First-principles data

compound	symmetry	case	functional	remark	result	measured
Hf1 Mg1 Pt4 Zn2	No. 123	same cell size and shape as MgHfRh₄Zn₂	DFT (r2SCAN)	-	calculated VBM–CBM gap 0.00 eV	-
AuScS2	R-3m	-	DFT (r2SCAN)	without LO-TO splitting	maximum zone-center phonon frequency (no LO-TO splitting) 416 cm^-1	-
Rb2CsNbSe4	I-42m	-	RS-DDH	-	calculated direct gap E_g,dir 4.015 eV	-
Cl1 I1 Sb2 Se2	No. 12	-	BEEF-vdW	-	formation energy -0.51 eV per atom	-
Co1 Mg1	No. 221	-	DFT (r2SCAN)	-	calculated VBM–CBM gap 0.00 eV	-
Fe5 S4	No. 87	-	DFT (PBEsol)	-	calculated VBM–CBM gap 0.00 eV	-
NbTiSi	P-62m	-	PET-OMat-S (machine-learned potential)	-	bulk modulus 163 GPa	-
Al1 Ga1 Zn2 Zr2	No. 187	-	PET-OMAD-S (machine-learned potential)	without LO-TO splitting	maximum zone-center phonon frequency (no LO-TO splitting) 356 cm^-1	-
Cu1 In1 Y2	No. 225	-	hybrid DFT (HSE06)	-	bulk modulus 65 GPa	-
Cs2 Na2 S3 Se1 Zr1	No. 1	-	DFT (r2SCAN)	-	atomic volume 37.8 Å^3/atom	-
Hf3 S1 Te5	No. 156	-	hybrid DFT (HSE06)	-	electronic DOS in a window of about ±0.2 eV centered on the Fermi energy 0.102 states/eV per atom	-
Hf3 In1 Sc5	No. 44	-	DFT (r2SCAN)	-	calculated density 6.987 g/cm^3; average nearest-neighbour interatomic distance 3.155 Å; cell length a 4.470 Å; lattice constant b 9.580 Å; cell parameter along the c axis 9.712 Å; mean interatomic distance between scandium and its 12 nearest neighbouring atoms 3.200 Å	-
O6 Ta1 Ti1 V1	No. 102	-	DFT (PBEsol)	-	magnetization M 0.22 μ_B/atom	-
NiCu7	Fm-3m	-	DFT (PBEsol)	-	bulk modulus 177 GPa	-
As1 Au1 O5 Zr1	No. 15	-	AM05	-	formation energy -1.55 eV per atom	-
Ag1 Pd7	No. 225	-	DFT (r2SCAN)	-	atomic volume 15.2 Å^3/atom	-
C1 Cd1 N2	No. 166	-	N12	-	atomic volume 13.1 Å^3/atom	volume 13.10 Å³/atom (diffraction)
Na2 O8 Pb1 Se2	No. 166	-	EV93	-	calculated VBM–CBM gap 3.85 eV	-
Hf1 Ir1 Sn1	No. 216	-	optB88-vdW	-	formation energy -0.72 eV per atom	-
Mo1 Pd1 V2	No. 129	-	DFT (PBEsol)	-	formation energy -0.17 eV per atom	-
O4 Si1 Ti1	No. 65	same cell size and shape as SnSiO₄	revPBE0	-	calculated VBM–CBM gap 3.35 eV	-
Al1 Ga2 P3	No. 119	biaxial ε_∥ = -0.75%, (001) plane	TM	-	atomic volume 19.9 Å^3/atom	-
As1 Mo1	No. 187	-	rMS-RPBEl	-	calculated VBM–CBM gap 0.00 eV	-
ordered AlP₀.₈As₀.₂	No. 119	-2.4% [100] uniaxial strain	DFT (r2SCAN)	-	cell parameter along the c axis 27.86 Å; calculated density 2.681 g/cm^3; average nearest-neighbour interatomic distance 2.366 Å; minimum first-shell distance around As 2.416 Å; maximum distance from As to its first-shell neighbors 2.429 Å; mean ε_trans 0.583 %	-
Br1 Cs1	No. 194	-	DFT (r2SCAN)	-	static k value 5.0	Br1 Cs1 (CsCl structure, Pm-3m): static permittivity 6.68 (300 K, 500 Hz to 20 MHz)
TaVCr4Ga2	I4/mmm	-	MACE-MPA-0 (machine-learned potential)	-	atomic volume 13.8 Å^3/atom	-
ordered Mg₀.₅Zn₀.₅Cu₂	No. 216	-	hybrid DFT (HSE06)	-	bulk modulus 94 GPa	-
Al2 K2 Se3 Te1	No. 5	same cell size and shape as Ag₂Al₂Se₃Te	DFT (r2SCAN)	-	frequency of the lowest Γ-point optical mode (negative values denote imaginary frequencies) -36.32 cm^-1; average ε_∞ 4.971; long-wavelength refractive index n_∞ averaged over polarisation directions 2.230	-
Al4 B1 Sb5	No. 82	-	HSEsol	-	calculated VBM–CBM gap 1.53 eV	-
Li2 Sb1 Se2 Te2 Y1	No. 10	-	DFT (LDA)	-	m_h* (harmonic average over directions) 0.220 m0	-
B1 AlN	-	at 5 GPa	DFT (LDA)	-	calculated VBM–CBM gap 4.69 eV	AlN (2H, P63mc) at ambient pressure: band gap 6.2 eV (direct)
B1 Co2	No. 140	biaxial ε_∥ = +1.6%, (001) plane	MACE-MPA-0 (machine-learned potential)	without LO-TO splitting	maximum zone-center phonon frequency (no LO-TO splitting) 471 cm^-1	-